formula  symmetry  theory  calculated E_g [eV]  measured
CaC₂ (calcium dicarbide)  Pa-3  HSE06  4.58  -
Nb₂LaRb₂O₇Cl  P4/mmm  HSE06  2.90  -
In₂Hg₃Te₄  C2/c  HSE06  0.99  -
MoCaSr₂O₆  Pmmn  HSE06  3.40  MoCaSr2O6 (P21/c): band gap 2.7 eV (powder, diffuse reflectance)
CuBS2  R-3m  r2SCANh  0.00  CuBS2 (I-42d): band gap 3.61 eV (powder, UV-Vis diffuse reflectance)
NbS₂IBr  P-1  HSE06  2.26  -
NaIO₃ (sodium iodate)  R3m  HSE06  3.17  -
betaII-lithium zinc orthosilicate  -  HSE06  5.84  -